First-principles data

At the MACE-MPA-0 (machine-learned potential) level, wurtzite BeSe shows a V/N of 17.9 A^3/atom.

At the PET-MAD-S 1.6 (machine-learned potential) level, In2AlAs3 (No. 156) shows a V/N of 26.5 A^3/atom.

According to GFN1-xTB (tight binding), ordered Zr0.25Ti0.75O2 (No. 65) (under biaxial strain of -2.4% in the (010) plane) has a V/N of 9.4 A^3/atom.

At the PBEsol level, IrPdNi2Si4 (No. 6) (under biaxial strain of -1% in the (010) plane) shows a V/N of 13.1 A^3/atom.

At the SevenNet-l3i5 (machine-learned potential) level, NbSi7C8 (No. 156) shows a V/N of 10.9 A^3/atom.

According to rev-vdW-DF2, MoVS4 (No. 187) (P = 2 GPa) has a V/N of 16.8 A^3/atom.

At the PET-MAD-S 1.6 (machine-learned potential) level, ordered Si0.5Ge0.5 (No. 13) (under biaxial strain of +1.5% in the (001) plane) shows a V/N of 17.3 A^3/atom.

At the PET-OMat-S (machine-learned potential) level, monoclinic LaTaO4 (-0.75% uniaxial deformation along [100]) shows a V/N of 13.9 A^3/atom. Experimentally, unstrained LaTaO4 (P21/c) has a volume of 13.63 Å³/atom (diffraction).